Calculated properties

Calculations on rhombohedral MgY2Te4 [R-3m] with HSE06+D3(BJ) yield a computed smallest valence-to-conduction band gap at the same k-point of 2.578 eV.
Calculations on monoclinic strontium metatantalate [C2/m] with PBE0 yield a computed smallest valence-to-conduction band gap at the same k-point of 6.507 eV. Experiment gives SrTa2O6 (orthorhombic, Pnma) a band gap of 4.4 eV.
With HSE06@PBE, we obtain for an ultrathin sheet of Zr2SSe3 a computed smallest valence-to-conduction band gap at the same k-point of 1.583 eV.
Calculations on SnBr2 [Pnma] (+3% uniaxial strain along [001], other dimensions held) with DD-r2SCANH yield a computed smallest valence-to-conduction band gap at the same k-point of 3.675 eV. When unstrained SnBr2 (Pnma) is measured, the band gap is 3.5 eV (single crystal, 300 K, optical absorption).
Calculations on C18H16O4S2 [P21/c] (at 2 GPa) with HSE06+D3 yield a computed smallest valence-to-conduction band gap at the same k-point of 3.468 eV and a mh* (harmonic average over directions) of 2.653 m₀.
Calculations on tetragonal LiCa4TaNb2O12 [I4/mmm] with HSE06 yield a computed smallest valence-to-conduction band gap at the same k-point of 4.248 eV.
With r2SCAN+D3(BJ), we obtain for monoclinic C8H7SbTe2 [P21] (ε_biax = -0.5% in the (001) plane) a computed smallest valence-to-conduction band gap at the same k-point of 0.765 eV.
Calculations on RbTiPO5 [Pna21] (at 10 GPa) with TASK yield a computed smallest valence-to-conduction band gap at the same k-point of 4.227 eV. In the lab, RbTiPO5 (Pna21) at ambient pressure shows an optical gap of 3.35 eV (along b, polarized transmission).
Calculations on rhombohedral Sr2LaTaO6 [R-3] (cell parameters taken from Ba2LaTaO6) with vdW-DF-C09 yield a computed smallest valence-to-conduction band gap at the same k-point of 3.813 eV.
Calculations on tetragonal Na2Y2SbCl5 [I4/mmm] (at 1 GPa) with evGW@r2SCAN yield a computed smallest valence-to-conduction band gap at the same k-point of 1.149 eV.
Calculations on rhodochrosite (manganous carbonate) [R-3c] with mBJ yield a computed smallest valence-to-conduction band gap at the same k-point of 4.597 eV.
Calculations on trigonal CdZnTe2 [P3m1] with PBEsol yield a computed smallest valence-to-conduction band gap at the same k-point of 0.722 eV.